Simulation summary

Formula  Space group  Case  Method  Remark  Result  expt.
cubic MnRh  Pm3̄m  +1% biaxial strain in the (001) plane  DFT (PBEsol)  -  volume 13.4 Å³ per atom  unstrained MnRh (Pm-3m): volume = 14.20 Å³/atom (diffraction)
ThInTe  P4/nmm  -  DFT (PBEsol)  -  energy of formation -0.81 eV per atom  -
trigonal HfMoS₃Te  P3m1  -  rev-vdW-DF2  -  volume 21.5 Å³ per atom  -
GeSi3C6  Cm  +1.2% biaxial strain in the (010) plane  DFT (r2SCAN)  -  density of states within about 0.2 eV of the Fermi level 0.121 states/eV per atom; energy relative to the unstrained cell 2.604 meV/atom; mean in-plane stress, positive in tension 3.618 GPa  -
tetragonal BaTiO3  P4mm  at 4 GPa  GW (G₀W₀@PBE)  -  calculated smallest direct gap 3.566 eV  BaTiO3 (P4mm) at ambient pressure: smallest direct gap = 3.05 eV (298 K, optical absorption)
rhombohedral MgCu₄O₅  R3m  -  MACE-MPA-0 (machine-learned potential)  without LO-TO splitting  top optical phonon 540 cm⁻¹  -
tetragonal SnZnO₂  P4mm  -  PBE0@PBE  -  calculated smallest direct gap 3.075 eV  -
tetragonal Co₂NiSi₆  I4/mmm  +1% biaxial strain in the (001) plane  PET-OMat-S (machine-learned potential)  -  energy relative to the unstrained cell 1.401 meV/atom; mean in-plane stress, positive in tension 1.721 GPa  -
orthorhombic InGa₂As₃  Imm2  -  rev-vdW-DF2  doubtful: the pseudopotential, basis or grid may have caused an error; without LO-TO splitting  top optical phonon 254 cm⁻¹  -
HfVO4  Cmmm  -  DFT (PBE)  -  lattice constant a 6.574 Å; lattice constant b 6.659 Å; lattice constant c 3.121 Å; density 7.134 g/cm³; mean distance to the nearest neighbour 1.971 Å; shortest distance from Hf to its first shell of neighbours 2.071 Å  -
TaVO5  Pmn21  -  DFT (PBE)  -  longest distance from O to its first shell of neighbours 2.149 Å  -
hexagonal IrAs  P6₃/mmc  -  DFT (r2SCAN)  -  energy of formation -0.17 eV per atom  -
trigonal MgZn₂PAs  P3m1  -  DFT (PBEsol)  -  bulk modulus 74 GPa  -
CsCl-type NiTi  -  -  SCAN  doubtful: it includes the strain energy of another functional's geometry  energy of formation -0.40 eV per atom  formation enthalpy = -15.9 kcal/mol (CsCl type, 298 K)
monoclinic WMo₃N₄  P2/m  +2.4% biaxial strain in the (010) plane, other dimensions held  r2SCAN+D3(BJ)-ATM  -  density of states within about 0.2 eV of the Fermi level 0.488 states/eV per atom  -
trigonal AuCu₅Cl₆  P3m1  -  GFN1-xTB (tight binding)  -  hole mass (harmonic mean over directions) 3.884 m_e  -